[SevenNet-l3i5 (machine-learned potential)] Cu2Ag6In [Immm]: V/N = 17.2 Å³/atom
[MEAM (force field)] Fe2CoNi5 [Pmmm]: V/N = 11.2 Å³/atom
[DFT (PBEsol)] MnPd5Sb [P4/mmm]: V/N = 16.2 Å³/atom
[r2SCAN+SOC] Cs2Ca2H2Cl3F [C2/m]: V/N = 25.7 Å³/atom
[SevenNet-l3i5+D3(BJ) (machine-learned potential)] HfSn4Se10 [P-3m1], (0001) plane strained biaxially by -0.75%: V/N = 25.7 Å³/atom
[rVV10] C12H9NOS2 [P21/c] (remark: doubtful: the cell isn't fully relaxed): V/N = 10.7 Å³/atom; vs observed: volume 11.04 Å³/atom (100 K, diffraction)
[MACE-MPA-0 (machine-learned potential)] Sr8TiRuO12 [R-3]: V/N = 15.2 Å³/atom
[HSE06 hybrid DFT] MoCoSi [Pnma]: V/N = 12.2 Å³/atom
[Stillinger-Weber (force field)] Cd3Hg5S4Se4 [P3m1]: V/N = 26.4 Å³/atom
[PET-OMat-S (machine-learned potential)] Sr2CdAsSb [Cmc2_1]: V/N = 32.1 Å³/atom
[PET-MAD-S 1.6 (machine-learned potential)] LaCu3Al2 [P6/mmm]: V/N = 16.6 Å³/atom
[mBEEF] Sc4PtPd2Zn [R-3m]: V/N = 18.1 Å³/atom
[HSE06+D3] C2As2F12N2Te4 [P2_1/c], at 2 gigapascals: V/N = 17.2 Å³/atom
[DFT (PBEsol)] Sc3HfAg4 [I4/mmm], I4/mmm ordered phase, 42% dissimilar pairs: V/N = 19.3 Å³/atom
[r2SCAN+D3(BJ)] C2H10N2O5 [P21212], +2.4% biaxial strain in the (100) plane: V/N = 8.1 Å³/atom; vs observed: unstrained C2H10N2O5 (P21212): volume 8.12 Å³/atom (diffraction)
[rVV10] C4H5F2NO2 [P2_1/c]: V/N = 8.9 Å³/atom; vs observed: volume 9.49 Å³/atom (293 K, diffraction)